Calculated properties

rVV10 gives SbN9 (space group R-3) (under 6 GPa) (remark: without LO-TO splitting) a highest zone-center phonon of 2133 cm-1. PBEsol gives Ba2AuP (space group Fm-3m) (+1.5% biaxial strain in the (111) plane) (remark: without LO-TO splitting) a highest zone-center phonon of 153 cm-1. PBEsol gives ordered Mg0.25Zn0.75Te (space group P-43m) (+3% (110) biaxial strain, out-of-plane dimension fixed) (remark: without LO-TO splitting) a highest zone-center phonon of 244 cm-1. HSE06 gives rutile tin(IV) oxide (space group P42/mnm) (-3.6% (100) biaxial strain, out-of-plane dimension fixed) (remark: without LO-TO splitting) a highest zone-center phonon of 854 cm-1. As measured, unstrained SnO2 (rutile, P42/mnm) has a highest zone-centre phonon of 779.2 cm⁻¹ (powder, Raman). SevenNet-l3i5 (machine-learned potential) predicts that FeAgNi (space group I4mm) (in the FeRhNi lattice) (remark: doubtful: it relaxed to a cell whose proportions differ from the given one's by over 8%; without LO-TO splitting) has a highest zone-center phonon of 302 cm-1. MACE-MPA-0 (machine-learned potential) predicts that ordered SrCaMgAs0.5P1.5 (space group Cm) (+0.75% shear deformation between [001] and [010]) (remark: without LO-TO splitting) has a highest zone-center phonon of 311 cm-1. PET-OMAD-S (machine-learned potential) predicts that NbCd3 (space group Pm-3m) (remark: without LO-TO splitting) has a highest zone-center phonon of 186 cm-1. r2SCAN gives TiAl3-type Pd3In (space group I4/mmm) (+2% (110) biaxial strain, out-of-plane dimension fixed) (remark: without LO-TO splitting) a highest zone-center phonon of 178 cm-1. PBEsol gives ZrNb3C3 (space group R3m) (remark: without LO-TO splitting) a highest zone-center phonon of 666 cm-1. LDA predicts that BiAlSe3 (space group R3m) (remark: without LO-TO splitting) has a highest zone-center phonon of 322 cm-1. r2SCAN predicts that Sc2RuIn (space group P4/mmm) (under 3 GPa) (remark: without LO-TO splitting) has a highest zone-center phonon of 308 cm-1. HSE06 gives ZrCdGa2 (space group P4/mmm) (remark: without LO-TO splitting) a highest zone-center phonon of 214 cm-1. PBEsol gives C7Ge4Si (space group P3m1) (remark: without LO-TO splitting) a highest zone-center phonon of 1154 cm-1. HSE06 gives Ta5Au (space group Cmmm) (remark: without LO-TO splitting) a highest zone-center phonon of 184 cm-1. LC-ωPBE gives PbBeZn2S4 (space group P3m1) (remark: without LO-TO splitting) a highest zone-center phonon of 547 cm-1. SevenNet-0 (machine-learned potential) predicts that YCa2SbO6 (space group R3) (remark: without LO-TO splitting) has a highest zone-center phonon of 674 cm-1. SG4 predicts that NiAs-type BaO (space group P63/mmc) (-2.4% uniaxial strain along [1-100]) (remark: without LO-TO splitting) has a highest zone-center phonon of 428 cm-1. In experiments on unstrained BaO (Fm-3m), the highest zone-centre phonon is 146 cm⁻¹ (infrared TO mode). PET-MAD-S 1.6 (machine-learned potential) gives MgZn2SSe2 (space group Cmc21) (remark: without LO-TO splitting) a highest zone-center phonon of 339 cm-1. PBEsol gives ruthenium monoboride (RuB) (space group P-6m2) (remark: without LO-TO splitting) a highest zone-center phonon of 561 cm-1. HSE06+D3 predicts that TeSe2 (space group C2) (remark: without LO-TO splitting) has a highest zone-center phonon of 237 cm-1. PBEsol gives LiMgBN2 (space group I-4m2) (remark: without LO-TO splitting) a highest zone-center phonon of 1705 cm-1. optB86b-vdW predicts that CsIrO2 (space group P-3m1) (remark: without LO-TO splitting) has a highest zone-center phonon of 469 cm-1. Stillinger-Weber (force field) predicts that Hg2ZnSeTe2 (space group Imm2) (uniaxially strained by -2.4% along [100]) (remark: without LO-TO splitting) has a highest zone-center phonon of 298 cm-1. r2SCAN gives Mg2HfZr7Zn2 (space group I4mm) (+1% uniaxial strain along [001]) (remark: without LO-TO splitting) a highest zone-center phonon of 232 cm-1.